DFT results

r2SCAN+D4 predicts that SbSCl9 (R-3m) has a ΔHf of -0.67 eV per atom. DFT (r2SCAN) gives Ca2Li10O7 (P-3m1) a ΔHf of -2.23 eV per atom. DFT (PBE) predicts that Ir2Os3Hf4Sb4 (P-42m) (non-spin-polarized) has a ΔHf of -0.47 eV per atom. DFT (r2SCAN) predicts that NpCa3Si4 (Pmm2) has a ΔHf of -0.58 eV per atom. DFT (r2SCAN) predicts that spinel Fe2CoO4 has a ΔHf of -1.52 eV per atom. In the lab, Fe2CoO4 (Fd-3m) shows a formation enthalpy of -1089 kJ/mol (298 K, Kubaschewski's thermochemical tables). DFT (r2SCAN) predicts that ordered NiGe0.5Si0.5 (P21/m) has a ΔHf of -0.36 eV per atom. DFT (r2SCAN) gives KCuMnS3 (Cmcm) a ΔHf of -0.86 eV per atom. r2SCAN+D4 predicts that LiNb3O6 (Immm) has a ΔHf of -2.74 eV per atom. DFT (r2SCAN) predicts that Ba3Hf3O12B2 (P-62m) has a ΔHf of -3.41 eV per atom. DFT (r2SCAN) gives Sn3Th5 (P63/mcm) a ΔHf of -0.56 eV per atom. Measurements on it find a formation enthalpy of -510 kJ/mol, or -0.661 eV per atom (give or take 0.021, by direct synthesis calorimetry). DFT (r2SCAN) predicts that Li3Mg2Hg2 (R-3m) has a ΔHf of -0.28 eV per atom. DFT (r2SCAN) predicts that K2CO3 (Pmmn) has a ΔHf of -1.89 eV per atom. In experiments on K2CO3 (P21/c), the formation enthalpy is -1151 kJ/mol, or -1.9882 eV/atom (298 K). r2SCAN+U predicts that FeGe2SbO8 (Pm) has a ΔHf of -1.75 eV per atom. DFT (r2SCAN) predicts that ordered MnHf0.5Zr0.5O3 (R3) has a ΔHf of -2.99 eV per atom. DFT (PBE) gives TaCsTeO6 (Imma) a ΔHf of -1.95 eV per atom. r2SCAN+U predicts that FeSb3O8 (Amm2) has a ΔHf of -1.49 eV per atom.